First-principles data

HgP (mercury phosphide) in R3̄m | HSE06 | computed energy gap 0.3 eV
BaAgSF in P4/nmm | HSE06 | computed energy gap 2.6 eV
CuInP2Se6 in R-3 | r2SCAN+rVV10 | shear modulus μ 18 GPa | E 45 GPa
V₃Si (trivanadium silicide) in P4₂/n | r2SCAN, from the optical spectrum | intraband plasma energy ħω_p 1.32 eV; vs expt.: V3Si (Pm-3n): plasma energy 3.4 eV (Drude fit to optical constants)